Simulation summary

DFT-PBE gives Cr3SiO8 (Pmmm) (+0.8% uniaxial strain along [001]) a net magnetic moment μ of 0.50 μB/atom.

DFT-r2SCAN gives ordered Ga0.5In0.5As0.25Sb0.75 (#6) an atomic volume of 30.4 Å³/atom.

DFT-PBEsol predicts that Li2CaSiO4 (#152) (uniaxial strain ∥ [0001]: -1.2%) has a conduction-band effective mass of 0.61 mₑ.

PET-OMat-S (machine-learned potential) predicts that L12 ScIr3 (constrained to the ScPt3 lattice) (remark: without LO-TO splitting) has a highest optical phonon frequency at Γ of 229 cm^-1.

DFT-PBE gives MgZn5O6 (#156) ((10-10) biaxial strain, ε = +0.8%) a c-axis length of 15.95 Å, a ρ of 4.965 g/cm^3, an average nearest-neighbour interatomic distance of 2.004 Å, a minimum first-shell coordination distance d_min of Mg of 1.987 Å, a distance from Mg to its farthest first-shell neighbor of 2.005 Å and a lattice strain perpendicular to the (10-10) planes of -0.819 %.

DFT-HSE06 predicts that LaScO3 (#156) (at a pressure of 8 GPa) has a calculated minimum direct band gap of 5.474 eV. In the lab, LaScO3 (Pnma) at ambient pressure shows a band gap of 6.0 eV (onset of optical conductivity).

PBEsol+D3(BJ) gives LiInO2 (#141) ((001) biaxial strain, ε = +1.5%) a strain energy per atom of 4.345 meV atom⁻¹ and a mean biaxial stress (tension positive) of 3.757 GPa.

PET-OMat-S (machine-learned potential) gives InGa2Al3N6 (Cm) (+6.75% shear strain between [010] and [100]) a strain energy per atom of 15.48 meV atom⁻¹ and a shear stress τ of 6.140 GPa.

GFN1-xTB (tight binding) gives ordered In0.5Ga0.25Al0.25P0.5As0.5 (#6) (Pm ordering, 46% unlike pairs) an atomic volume of 23.9 Å³/atom.

DFT-PBE gives Fe2Co2N (#123) (at a pressure of 7.5 GPa) (remark: doubtful) a spin polarization P close to the Fermi level of -43.78 %.

DFT-PBE predicts that LiGdOS (#129) ((001) biaxial strain, ε = +0.5%) has an atomic volume of 16.3 Å³/atom.

DFT-PBE predicts that Mn2Sb (#129) (spin-unpolarized) (remark: doubtful: it includes the strain energy of another functional's geometry) has an energy difference ΔE with respect to the ferromagnetically initialised state of 74.13 meV per Mn atom.

DFT-PBEsol predicts that H2Mg2SiO5 (Imm2) (-1% biaxial strain in the (001) plane) has a conduction-band effective mass of 0.46 mₑ.

DFT-PBEsol predicts that Ba3Ti2SnO9 (Pmm2) (+3% uniaxial strain along [010]) has a strain energy per atom of 7.884 meV atom⁻¹ and a uniaxial stress σ (positive in tension) of 6.382 GPa.

DFT-PBEsol gives Cd2TiSnO6 (#146) ((0001) biaxial strain, ε = -1%) a conduction-band effective mass of 0.33 mₑ.

MACE-MPA-0 (machine-learned potential) gives NiAs-type MoN (uniaxial strain ∥ [1-100]: +3%) a strain energy per atom of 13.26 meV atom⁻¹ and a uniaxial stress σ (positive in tension) of 13.72 GPa.